{"compound": "PtRuMn2P2", "space_group": "Pmn21, orthorhombic", "system": "(1 0 0) facet, 5.4 Å slab", "method": "DFT-r2SCAN", "magnetic moment per atom [μB/atom]": 1.25}
{"compound": "NaAs", "space_group": "P212121, orthorhombic", "system": "(1 0 0) facet, 11.8 Å slab", "method": "DFT-PBEsol", "mean nearest-neighbour (NN) spacing [angstrom]": 2.683, "distance between the top and bottom atomic planes of the slab [angstrom]": 10.36, "shortest interatomic distance [angstrom]": 2.357}
{"compound": "scandium tantalate", "space_group": "Cmmm, orthorhombic", "system": "(1 0 0) facet, 6.7 Å slab", "method": "DFT-PBEsol", "electron affinity χ [eV]": 5.65}
{"compound": "ordered RuGe0.5Si0.5", "space_group": "P21, monoclinic", "method": "DFT-PBE", "G_H [GPa]": 90.10, "Young's modulus (Voigt–Reuss–Hill average) [GPa]": 233.0}
{"compound": "hexagonal zinc sulphide", "method": "DFT-PBE", "V/N [A^3/atom]": 20.2, "measured": "volume 19.81 Å³/atom (diffraction)"}
{"compound": "ordered AgCl0.25I0.75", "space_group": "P3m1, trigonal", "system": "V(Ag)^× (site 1 of 4), cell size N_atoms = 32", "method": "PBE+D3(BJ)", "mean radial shift ⟨Δr⟩ of the defect's first neighbours (negative if inward) [angstrom]": -0.123, "displacement d_max of the most displaced host atom [angstrom]": 0.219}
{"compound": "Ga2InAs2Sb", "space_group": "P3m1, trigonal", "method": "PET-MAD-S 1.6+D3(BJ) (machine-learned potential)", "ΔE_f [eV/atom]": -0.27}
{"compound": "HfZrCN", "space_group": "P4/mmm", "system": "neutral Hf vacancy, 32-atom cell", "method": "DFT-PBE", "near-Fermi-level density of states (DOS, window half-width ≈ 0.4 eV) [states/eV per atom]": 0.187}
{"compound": "Y2TaNbO8", "space_group": "C2", "system": "neutral O vacancy (site 1 of 4), 24-atom cell, from the pure elements", "method": "SCAN", "remark": "doubtful: it includes the strain energy of another functional's geometry", "E_form [eV]": 6.08}
{"compound": "ordered Mg0.5Zn0.5O", "space_group": "P3m1, trigonal", "system": "(11-20) facet, 4.9 Å slab", "method": "DFT-PBEsol", "E_vac − E_VBM [eV]": 5.59}
{"compound": "InBiSb2Te6", "space_group": "Cm, monoclinic", "method": "r2SCAN+rVV10", "remark": "doubtful", "near-Fermi-level density of states (DOS, window half-width ≈ 0.2 eV) [states/eV per atom]": 0.047}
{"compound": "Mo3B2", "space_group": "P4/mbm", "system": "C substituting for B, 1 in 12", "method": "r2SCAN+SOC", "near-Fermi-level density of states (DOS, window half-width ≈ 0.4 eV) [states/eV per atom]": 0.493}